DFT results

Q: What does DFT (LDA) give for rhombohedral NaRhS2 (space group R-3m)?
A: The electron band mass is 0.34 m₀.

Q: What does DFT (r2SCAN) give for monoclinic Cd4Hg2Se2TeS3 (space group C2)?
A: The calculated band-gap energy is 0.6 eV.

Task: estimate the DFT-PBEsol result for rhombohedral AgB (space group R-3m).
Answer: cell volume per atom 12 Å³/atom

Task: estimate the hybrid DFT (HSE06) result for orthorhombic HfWB2 (space group Amm2).
Answer: calculated band-gap energy 0.0 eV

Q: What does rMS-RPBEl give for trigonal tin selenide (space group P3m1) (+2.4% biaxial strain in the (0001) plane) (remark: doubtful: the gap is so narrow that the bands may be crossed or inverted)?
A: The calculated lowest direct band-gap energy E_dir is 1.004 eV.
As measured, unstrained SnSe (orthorhombic (GeS-type, Pnma)) has a smallest direct gap of 1.07 eV (single crystal, 20 K, photoreflectance).

Q: What does WC give for cubic ordered Zn2Si0.5Ge0.5O4 (space group F-43m)?
A: The electron band mass is 0.27 m₀.

Task: estimate the RS-DDH result for rhombohedral cesium hexachloroantimonate (space group R-3).
Answer: calculated lowest direct band-gap energy E_dir 4.899 eV

Q: What does vdW-DF3-opt2 give for trigonal Al6As5Sb (space group P3m1) (+3% biaxial strain in the (0001) plane)?
A: The calculated lowest direct band-gap energy E_dir is 0.601 eV.